First-principles data

Measurements on VB2 (P6/mmm) find a band gap of 0 eV (a metal, no gap). When AlB2-type VB$_{2}$ (P6/mmm) is calculated with DFT-r2SCAN, the computed band gap E$_{g}$ is 0.00 eV.

When CaCd2P2 (P-3m1) is measured, the band gap is 1.58 eV (powder, photoluminescence). When calcium cadmium phosphide (CaCd$_{2}$P$_{2}$) (P-3m1) is calculated with GW (G0W0 from PBE), the computed band gap E$_{g}$ is 1.44 eV.

Experimentally, NbAs (I41md) has a band gap of 0 eV (a metal, no gap). When NbAs (I41md) is calculated with TASK, the computed band gap E$_{g}$ is 0.00 eV.

When NiCu$_{2}$In intermetallic (F-43m) is calculated with DFT-PBE, the computed band gap E$_{g}$ is 0.00 eV.

In the lab, SrO (Fm-3m) shows a band gap of 5.7 eV. When rock-salt SrO is calculated with GW (G0W0 from PBEsol), the computed band gap E$_{g}$ is 4.89 eV.

When scandium gallium aluminum nitride (ScGaAl$_{2}$N$_{4}$) (P4mm) is calculated with PBE0, the computed band gap E$_{g}$ is 2.61 eV.

When Ti$_{4}$CN$_{2}$ (I4/mmm) is calculated with WC, the computed band gap E$_{g}$ is 0.00 eV.

When SrS (Fm-3m) is measured, the band gap is 4.32 eV (an indirect gap, at an unstated temperature). When rock-salt SrS (Fm-3m) is calculated with HSE06+D3(BJ), the computed band gap E$_{g}$ is 3.39 eV.

In experiments on MgO (Fm-3m) at ambient pressure, the band gap is 7.7 eV (direct, optical). When MgO (Fm-3m) (at 1.5 GPa) is calculated with B3LYP, the computed band gap E$_{g}$ is 7.04 eV.

In experiments on VC (Fm-3m), the band gap is 0 eV (NaCl type, a metal, no gap). When rock-salt VC (Fm-3m) is calculated with DFT-r2SCAN, the computed band gap E$_{g}$ is 0.00 eV.

When TiMo$_{3}$ intermetallic (P2/m) (same cell size and shape as WMo$_{3}$) is calculated with DFT (LDA), the computed band gap E$_{g}$ is 0.00 eV.

We ran DFT-PBEsol on Cs$_{2}$GeCl$_{6}$ (Fm-3m) and found that its computed band gap E$_{g}$ is 2.18 eV.

When CaGaSiH (P3m1) is calculated with GW (G0W0 from LDA), the computed band gap E$_{g}$ is 0.68 eV.

Experiment gives unstrained CaS (NaCl structure, Fm-3m) a band gap of 4.43 eV (2 K, indirect, X-Gamma). When oldhamite (CaS) (biaxial ε$_{∥}$ = +1.6%, (111) plane) is calculated with GW (G0W0 from LDA), the computed band gap E$_{g}$ is 4.07 eV.

When NaNbS2 (P63/mmc) is calculated with GW (G0W0 from PBE), the computed band gap E$_{g}$ is 0.99 eV.

When MgHgSeTe (R3m) is calculated with r²SCAN0, the computed band gap E$_{g}$ is 1.92 eV.